First-principles data

r²SCAN predicts that AlTi<sub>2</sub>N in #63 (spin-unpolarized) has a volume per atom of 12.8 Å^3/atom.
r²SCAN gives NiSr<sub>2</sub>Ba<sub>6</sub> in #225 a ρ<sub>calc</sub> of 3.41 g/cc, a formation energy with respect to competing phases of 33 meV atom⁻¹, a cohesive energy E<sub>c</sub> of 2.26 eV atom⁻¹ and an electronic DOS g(E<sub>F</sub>) of 0.86 per eV per atom.
HSE predicts that SnGa<sub>2</sub>MgAs<sub>4</sub> in #121 has a calculated smallest direct gap of 1.17 eV.
r2SCAN+DMFT at 600 K with a fixed double counting, paramagnetic, with an assumed rate for phonons predicts that Ga<sub>2</sub>Fe<sub>5</sub>Si in #166 (double counting: fixed, bands: r2scan, kelvin: 600) (remark: sensitive to the assumed scattering) has a thermopower S (DMFT, PM phase, 600 K) of 29 μV K⁻¹.
r²SCAN predicts that Sc<sub>4</sub>MnS<sub>7</sub> in #8 has a ρ<sub>calc</sub> of 3.33 g/cc, a formation energy with respect to competing phases of 79 meV atom⁻¹ and a cohesive energy E<sub>c</sub> of 5.28 eV atom⁻¹.
r2SCAN's bands fitted to HSE06's (with spin-orbit coupling) predicts that zinc-blende Ge<sub>0.5</sub>Si<sub>0.5</sub> has a band gap used in the calculation (HSE06 with spin-orbit coupling) of 1.04 eV.
HSE06+D3 gives ZrGeTe<sub>3</sub> in #62 a net magnetic moment μ of 0.00 μ_B/atom.
r²SCAN gives CaCu2Si in Pnma a ΔE<sub>f</sub> of -0.31 eV atom⁻¹.
an optimally tuned hybrid (PBE-based, with a spin-orbit correction) gives β-germanium nitride a min. direct gap minus E<sub>g</sub> (optimally tuned hybrid DFT) of 0.00 eV.
r²SCAN gives SnZrSi in #15 a bulk elastic modulus of 110 GPa.
r2SCAN, of the electrons alone, at long wavelengths predicts that samarium aluminate in #62 has a birefringence Δn of 0.040 and a refractive index n of 2.022.
r²SCAN predicts that Ti<sub>4</sub>BN<sub>2</sub> in #63 (spin-orbit: if heavy) has a r2SCAN electron-phonon resistivity at 300 K in the lowest-resistivity direction, including any SOC correction of 23.93 μΩ·cm, a maximum-to-minimum directional resistivity ratio from r2SCAN with any spin-orbit coupling correction of 4.90, a Ziman resistivity ρ<sub>e</sub>-ph at T = 77 K (r²SCAN plus SOC correction, if any) of 2.38 μΩ·cm, a phonon-limited TCR at 300 K of 0.452 % per K, a r2SCAN Drude scattering time τ of electrons at 300 K, including any SOC correction of 10.7 fs and a plasma frequency ω<sub>p</sub> (r²SCAN, with any spin-orbit correction) of 3.60 eV.
r2SCAN+rVV10 gives Bi<sub>2</sub>In<sub>5</sub>Te in #140 a ΔE<sub>f</sub> of -0.05 eV atom⁻¹.
r²SCAN gives CdAu<sub>3</sub> in #221 a shear elastic modulus of 20 GPa and an E-modulus of 56 GPa.
r²SCAN gives Ga<sub>7</sub>Te<sub>10</sub> in #155 a volume per atom of 32.6 Å^3/atom. As measured, it has a volume of 31.10 Å³/atom (diffraction).
r2SCAN+rVV10 gives VNa<sub>2</sub>KO<sub>4</sub> in #121 a bulk elastic modulus of 50 GPa.
anisotropic Eliashberg theory in r2SCAN predicts that RhLa<sub>3</sub>Se<sub>2</sub> in #12 (spin-orbit: if heavy) has an anisotropic Migdal–Eliashberg critical temperature T<sub>c</sub> (r²SCAN, SOC-corrected where applicable) of 0.3 K.
r²SCAN predicts that Ga<sub>4</sub>CdSb<sub>4</sub>S in #82 has a volume per atom of 28.1 Å^3/atom.
r²SCAN predicts that SnHgRb<sub>2</sub>Te<sub>4</sub> in #121 has a LTC in the direction of easiest heat flow at 300 K from the phonon Boltzmann equation at the r2SCAN level of 0.83 W/m-K.
r²SCAN gives Zn<sub>2</sub>SrO<sub>3</sub> in #71 a static dielectric constant ε<sub>0</sub> of 21.4.
r²SCAN gives Tl<sub>6</sub>Hg in #148 a bulk elastic modulus of 32 GPa.
Boltzmann equation in r2SCAN predicts that Mn<sub>2</sub>BiO<sub>6</sub> in #162 has an off-diagonal fraction κ<sub>OD</sub>/κ<sub>L</sub> at 300 K (BTE, r2SCAN) of 3.00 % and a mode-averaged phonon linewidth normalized by frequency at 300 K with the r2SCAN meta-GGA of 1.3 %.
r2SCAN+rVV10 predicts that HfLi<sub>2</sub>P<sub>2</sub> in #164 has a ΔE<sub>f</sub> of -1.06 eV atom⁻¹.
r²SCAN predicts that LuLiO<sub>2</sub> in #141 has a shear elastic modulus of 66 GPa and an E-modulus of 164 GPa.